Calculated properties

GGA-PBE run on Nb [Im-3m] finished: average volume per atom = 18.0 Å^3/atom [experiment: volume 18.07 Å³/atom (diffraction)]
BLYP run on Ru2Ir2Co [R3m] finished: density of states within about 0.2 eV of the Fermi energy = 1.118 states/eV per atom, electron spin polarization in an energy window around EF = -9.13 %, maximum local spin moment = 1.288 μ_B
PET-MAD-S 1.6 (machine-learned potential) run on YSc4N5 [Immm], biaxially strained by -1% in the (100) plane finished: energy relative to the unstrained structure = 3.293 meV per atom, avg. in-plane stress (+ = tension) = -4.499 GPa
PBE+U run on Li4Mn3ZnO8 [C2/m] finished: lattice parameter a = 10.12 angstrom, unit-cell parameter b = 6.057 angstrom, lattice parameter c = 6.038 angstrom, β angle of the conventional unit cell = 125.8 deg
LAK run on ε-TiH2 [I4/mmm] finished: formation energy per atom = -0.49 eV atom⁻¹ [experiment: formation enthalpy -144.3 kJ/mol (298.15 K)]
GGA-PBEsol run on β-lutetium pyrosilicate, +2% equibiaxial strain in (010), other strain components zero (remark: doubtful) finished: direction-averaged hole mass mh (harmonic mean) = 2.148 mₑ
GW (G0W0@PBE) run on SnPtS4 [C2/m], +3% equibiaxial strain in (001), other strain components zero finished: computed Eg = 1.43 eV
LDA run on AlGaAs2 [Cc] (remark: doubtful: it includes the strain energy of another functional's geometry) finished: E − E(P3m1 ordering) = 0.330 meV per atom